Simulation summary

Q: What does vdW-DF3-opt2 give for zinc blende indium monoarsenide?
A: The G (polycrystalline average) is 25.1 GPa, the Young's modulus (isotropic average) is 64.8 GPa, the ν (polycrystalline) is 0.290, the elastic modulus C11 is 73.2 GPa, the elastic modulus C12 is 40.7 GPa and the elastic modulus C13 is 40.7 GPa.
Experimentally, InAs (F-43m) has a shear modulus of 28 GPa, a Young's modulus of 74 GPa, a Poisson's ratio of 0.282 (isotropic average of measured elastic constants), a C11 of 83.3 GPa and a C12 of 45.26 GPa (single crystal, 293 K).

Q: What does r2SCAN+D4 give for cubic potassium fluoride (space group Fm-3m)?
A: The static ε_r is 5.4.
Measurements on KF (Fm-3m) find a static permittivity of 5.5 (table mostly at 300 K).